DFT results

formula; symmetry; system; method; remark; result; lab value
FeOI; P2/c, no. 13; -; r2SCAN+rVV10; -; largest spin moment on one atom 3.782 μB; -
CS2; Cmce, no. 64; -; HSE06+D3; -; calculated band gap 4.3 eV; -
KHBr2; I4/mcm; -; MACE-MPA-0 (machine-learned potential); -; "shear modulus (Hill average) 6.94 GPa; Young's modulus (Hill average) 17.51 GPa; elastic constant C11 23.54 GPa; elastic constant C12 14.95 GPa; elastic constant C13 5.20 GPa; elastic constant C33 17.00 GPa"; -
InGaS2; P3m1, no. 156; -; TASK; -; hole mass (harmonic mean over directions) 0.605 m_e; -
CaLaFe4Si4; P4/mmm; -; vdW-DF2; -; density of states within about 0.2 eV of the Fermi level 0.729 states/eV per atom; -
hcp Sc; -; -; r2SCAN; -; volume 25 Å³/atom; volume = 24.81 Å³/atom (diffraction)
Ta3Ru; P4/mmm, no. 123; (001) in-plane biaxial strain of +1.5%; optPBE-vdW; -; "density of states within about 0.2 eV of the Fermi level 0.479 states/eV per atom; mean Fermi velocity 5.143 10⁵ m/s; energy relative to the unstrained cell 8.650 meV/atom; mean in-plane stress, positive in tension 5.243 GPa"; -
C20H20F6O4PS12; P-1, no. 2; P = 0.5 GPa; r2SCAN+D3(BJ); without LO-TO splitting; highest zone-center phonon frequency 3175 cm-1; -
V2O5; P-1, no. 2; -; LMBJ; -; mean electron effective mass 2.14 m_e; -
TlVF8; Amm2, no. 38; uniaxial strain ∥ [001]: -1%; M06-SX; -; calculated smallest direct gap 4.726 eV; -
SO4; C2/c, no. 15; -; r2SCAN+D3(BJ); -; net magnetic moment 0.4 μB/atom; -
In2Ga2BAs5; R3m, no. 160; (0001) in-plane biaxial strain of -4.5%; HSE06; -; calculated band gap 0.0 eV; -
Co5Al4Si; P4/mmm, no. 123; -; HISS; -; "density of states within about 0.2 eV of the Fermi level 0.212 states/eV per atom; largest spin moment on one atom 1.045 μB"; -
Ti5Pt4NiGe5; R3m; -; PET-OMat-S (machine-learned potential); -; formation energy -0.8 eV/atom; -
HfSnO4; Cmmm, no. 65; -; PBEsol; -; elastic Debye temperature 497.8 K; -
Ru4Co2PtNi; Amm2, no. 38; -; r2SCAN; -; volume 13 Å³/atom; -